Computed values

ZrSnSe2S2, sheet
functional: PBEsol
remark: doubtful
work function Φ: 6.0 eV

ReAl6 (space group Cmcm), +0.8% uniaxial strain along [100]
functional: PBE
a: 7.690 Å
cell parameter along the b axis: 6.613 Å
lattice parameter c: 9.067 Å
D_calc: 5.015 g/cm3
mean NN distance: 2.587 Å
minimum distance from Re to its nearest neighbors: 2.538 Å
experiment: unstrained ReAl6 (Cmcm): density = 5.1 g/cm³ (X-ray)

C15 ZrV2, +2.4% biaxial strain in the (001) plane
functional: MACE-MPA-0 (machine-learned potential)
softest optical mode frequency at q = 0 (negative if unstable): -46.89 cm^-1

Au1 Sn3 (space group Pm-3m, cubic)
functional: rSCAN
cell volume per atom: 24 Å^3/atom

AuAgAl (space group R3m), +1.2% shear strain between [0001] and [11-20]
functional: WC
density of states within about 0.2 eV of the Fermi energy: 0.251 states/eV per atom
Fermi velocity averaged over the Fermi surface: 10.48 10⁵ m/s

ordered Mg0.5Zn0.5O (space group P3m1, trigonal)
functional: GW (G₀W₀@PBE)
theoretical lowest direct bandgap: 3.403 eV
experiment: Mg0.5Zn0.5O (alloy, P63mc): band gap = 4.5 eV (film)

S1 Se1 Te1 Zn3 (space group P3m1, trigonal), -1% biaxial strain in the (0001) plane
functional: Stillinger-Weber (force field)
E_strain: 2.931 meV atom⁻¹
mean in-plane stress (negative in compression): -1.987 GPa

stishovite (SiO2) (space group P42/mnm, tetragonal), -1.2% uniaxial strain along [110]
functional: r2SCAN
softest optical mode frequency at q = 0 (negative if unstable): 230.7 cm^-1
ε∞ (isotropic average): 3.254
experiment: unstrained SiO2 (amorphous): electronic permittivity = 2.25